1. InBP2 (space group P-4m2, tetragonal): PET-MAD-S 1.6 (machine-learned potential) (remark: without LO-TO splitting) highest zone-center phonon frequency 660 cm-1
2. GeSi2 (space group Imm2, orthorhombic), at a pressure of 2 GPa: GGA-PBEsol (remark: without LO-TO splitting) highest zone-center phonon frequency 492 cm-1
3. gamma-Ni: GGA-PBEsol largest spin moment on one atom 0.701 μB, transverse speed of sound in a polycrystal 3.421 km/s, elastic Debye temperature 520.7 K; vs experimental value: ordered moment = 0.62 μB (for Ni, neutron scattering), transverse speed of sound = 2929 m/s, or 2.929 km/s (293 K, unmagnetised, soft), Debye temperature = 375 K (fcc)
4. Mg6AlSn (space group P-6m2, hexagonal), +2.25% biaxial strain parallel to (11-20): SevenNet-l3i5 (machine-learned potential) volume 22.3 Å³/atom
5. rutile SnO2 (space group P4_2/mnm, tetragonal), +1.5% biaxial strain parallel to (001): rigid-ion Morse (force field) (remark: without LO-TO splitting) highest zone-center phonon frequency 823 cm-1; vs experimental value: unstrained SnO2 (rutile, P42/mnm): highest zone-centre phonon = 779.2 cm⁻¹ (powder, Raman)
6. In5Al2PAs6 (space group Imm2, orthorhombic), -0.5% biaxial strain parallel to (001): GGA-PBE mean electron effective mass 0.03 m_e
7. EuGe2-type CaSi2: r²SCAN volume 21.5 Å³/atom; vs experimental value: volume = 22.25 Å³/atom (diffraction)
8. Fe3Ta4O13 (space group Cm): PBE+U largest spin moment on one atom 3.700 μB
9. SbVSe4 (space group P-6m2, hexagonal): PBE+D3(BJ) volume 22.3 Å³/atom
10. cristobalite-type BAsO4 (space group I-4, tetragonal), -3% biaxial strain parallel to (001): PBE+D3(BJ) energy relative to the unstrained cell 3.934 meV/atom, mean in-plane stress, positive in tension -1.877 GPa
11. Zr9CoNi6In14 (space group Fm-3m): GGA-PBE volume 20.0 Å³/atom
12. soda niter (NaNO3): HSE06@PBE calculated band gap 5.19 eV
13. GeSn2N4 (space group Pm, monoclinic): MACE-MPA-0 (machine-learned potential) (remark: without LO-TO splitting) highest zone-center phonon frequency 766 cm-1
14. HfTaSi (space group Ima2): MACE-MPA-0 (machine-learned potential) formation energy -0.64 eV/atom
15. KLaSiS4 (space group P21/m), -1.5% uniaxial strain along [100]: GGA-PBEsol mean electron effective mass 1.35 m_e
16. willemite-II Si3N4 (space group I-43d, cubic), at a pressure of 8 GPa: GGA-PBEsol lowest optical phonon at the zone centre (negative if imaginary) 270.6 cm⁻¹